Computed values

| crystal | space group | case | method | remark | result | observed |
|---|---|---|---|---|---|---|
| CuAu-type NiPt | - | - | DFT (PBEsol) | - | DOS within ~0.2 eV of EF 1.531 states/eV per atom; ⟨vF⟩ 3.215 10⁵ m/s; spin polarization around the Fermi energy -40.91 %; largest atomic spin magnetic moment 0.644 μ_B | Ni0.5Pt0.5 (alloy, Fm-3m): ordered moment 0.28 μB (for Ni, magnetic diffuse neutron scattering) |
| 3R-Nb2CS2 | - | - | DFT (LDA) | - | DOS within ~0.2 eV of EF 0.290 states/eV per atom | - |
| FeB-type titanium monosilicide | - | (001) face, 9.9 Å thick film | rev-vdW-DF2 | - | DOS within ~0.2 eV of EF 0.860 states/eV per atom | - |
| HfTi2 | C2/m, monoclinic | - | DFT (LDA) | - | DOS within ~0.2 eV of EF 1.104 states/eV per atom | - |
| L12 Fe3Pd | Pm-3m | - | DFT (PBEsol) | - | DOS within ~0.2 eV of EF 1.071 states/eV per atom; ⟨vF⟩ 2.920 10⁵ m/s; spin polarization around the Fermi energy -70.92 %; largest atomic spin magnetic moment 2.664 μ_B | - |
| 1T-rhodium ditelluride | P-3m1, trigonal | (10-10) face, 16.9 Å thick film | DFT (PBE) | doubtful | DOS within ~0.2 eV of EF 0.427 states/eV per atom | - |
| B11 ZrAg | - | - | DFT (LDA) | - | DOS within ~0.2 eV of EF 0.571 states/eV per atom; ⟨vF⟩ 4.897 10⁵ m/s | - |
| Ta2VN3 | P-62m | (10-11) surface, 9.6 Å film | DFT (r2SCAN) | - | DOS within ~0.2 eV of EF 0.360 states/eV per atom | - |
| Au (gold) | - | film with its surfaces parallel to the (001) planes, ca. 10 Å thick, outermost gold exchanged for iron | DFT (LDA) | - | DOS within ~0.2 eV of EF 1.276 states/eV per atom; spin polarization around the Fermi energy -76.40 %; largest atomic spin magnetic moment 3.114 μ_B | - |
| Ta2W2Mo | Fmm2 | (010) surface, 9.1 Å film | DFT (PBE) | doubtful | DOS within ~0.2 eV of EF 0.711 states/eV per atom | - |
| MnP-type NiSi | Pnma | - | vdW-DF-C09 | - | DOS within ~0.2 eV of EF 0.286 states/eV per atom | - |
| AuTl2 | I4/mcm, tetragonal | (101) face, 6.8 Å thick film | DFT (PBE) | doubtful | DOS within ~0.2 eV of EF 0.482 states/eV per atom | - |
| LaPd2Ge2 | I4/mmm | - | DFT (r2SCAN) | - | DOS within ~0.2 eV of EF 0.517 states/eV per atom | - |
| Fe2C (diiron carbide) | Pnnm, orthorhombic | (001) face, 7.0 Å thick film | DFT (PBEsol) | - | DOS within ~0.2 eV of EF 0.877 states/eV per atom; spin polarization around the Fermi energy -57.06 %; largest atomic spin magnetic moment 2.097 μ_B | - |
| HfNb2VC4 | R3m | (11-20) surface, 4.7 Å film | DFT (PBEsol) | - | DOS within ~0.2 eV of EF 0.563 states/eV per atom | - |
| Li2MnCoAs2 | P-4m2 | (001) surface, 12.4 Å film | DFT (LDA) | doubtful | DOS within ~0.2 eV of EF 0.708 states/eV per atom; spin polarization around the Fermi energy -44.95 %; largest atomic spin magnetic moment 1.790 μ_B | - |